crystal & space group & system & method & remark & result & expt. \\
\hline
delta-MoN & P6$_3$mc & Sb at the Mo position (site 2 of 2), 1 out of 16 & DFT (PBE) & - & unit cell dimension a 5.791 Å; cell length c 5.750 Å; ⟨d⟩ from the doped site to its 6 NNs 2.382 Å; relative variation of the volume per atom 2.917 % & - \\
Fe$_5$B$_2$Si & I4/mcm & Mn at the Fe position (4-fold site), with 5% manganese & DFT-LDA & - & unit cell dimension a 5.415 Å; cell length c 9.875 Å; ⟨d⟩ from the doped site to its 4 NNs 2.157 Å; relative variation of the volume per atom -0.014 % & - \\
rutile-type RuO$_2$ & - & Ga at the Ru position, 1 out of 8 & r2SCAN meta-GGA & - & unit cell dimension a 4.486 Å; cell length c 3.099 Å; ⟨d⟩ from the doped site to its 6 NNs 1.983 Å; relative variation of the volume per atom -0.334 % & - \\
Mo$_2$SeTe$_3$ & Pmm2 & - & rev-vdW-DF2 & - & unit cell dimension a 3.476 Å; b-axis lattice constant 13.88 Å; cell length c 6.016 Å & - \\
Ag$_2$S & Cmcm & - & DFT (PBE) & - & unit cell dimension a 4.602 Å; b-axis lattice constant 7.419 Å; cell length c 7.956 Å; crystal density 6.060 g/cm^3; ⟨d$_{NN}$⟩ 2.445 Å; shortest interatomic distance 2.403 Å & Ag2S (α, monoclinic, P21/c): density 7.23 g/cm³ \\
Mn2ZnS3 & Immm & - & DFT (PBEsol) & not the ground state & unit cell dimension a 3.500 Å; b-axis lattice constant 4.976 Å; cell length c 10.67 Å; crystal density 4.849 g/cm^3; ⟨d$_{NN}$⟩ 2.486 Å; shortest interatomic distance 2.485 Å & - \\
Cu$_2$Sb & - & (100)-oriented slab, ca. 8 Å thick & DFT (PBE) & - & unit cell dimension a 4.035 Å; b-axis lattice constant 6.149 Å; ⟨d$_{NN}$⟩ 2.558 Å; thickness between the outermost atoms 6.226 Å & - \\
WMoC & I$\bar{4}$m2 & - & DFT (PBEsol) & - & unit cell dimension a 4.272 Å; cell length c 7.997 Å & - \\
SnGeTe$_2$ & Cm & - & r2SCAN meta-GGA & - & unit cell dimension a 7.882 Å; b-axis lattice constant 4.335 Å; cell length c 7.524 Å; crystal density 6.092 g/cm^3; ⟨d$_{NN}$⟩ 2.880 Å; lattice parameter β (conventional cell) 108.7 deg & - \\
orthorhombic CrVO$_4$ & - & - & DFT (PBE) & - & unit cell dimension a 5.585 Å; b-axis lattice constant 8.355 Å; cell length c 6.103 Å; crystal density 3.893 g/cm^3; ⟨d$_{NN}$⟩ 1.763 Å; Cr–neighbour distance averaged over the 6 closest atoms 1.992 Å & a = 5.568, b = 8.208, c = 5.977 Å (orthorhombic CrVO4-type (phase III), 300 K, powder XRD, on the paper's own axes) \\
Cd$_2$SeTe & R3m & - & DFT (PBEsol) & - & unit cell dimension a 4.437 Å; cell length c 21.73 Å; crystal density 5.802 g/cm^3; ⟨d$_{NN}$⟩ 2.673 Å; shortest interatomic distance 2.626 Å & - \\
BN & Fm$\bar{3}$m & - & DFT (PBE) & - & unit cell dimension a 3.503 Å; crystal density 3.834 g/cm^3; ⟨d$_{NN}$⟩ 1.752 Å; N–neighbour distance averaged over the 6 closest atoms 1.752 Å & BN (phase not stated): density 2.27 g/cm³ (theoretical full density, non-cubic form) \\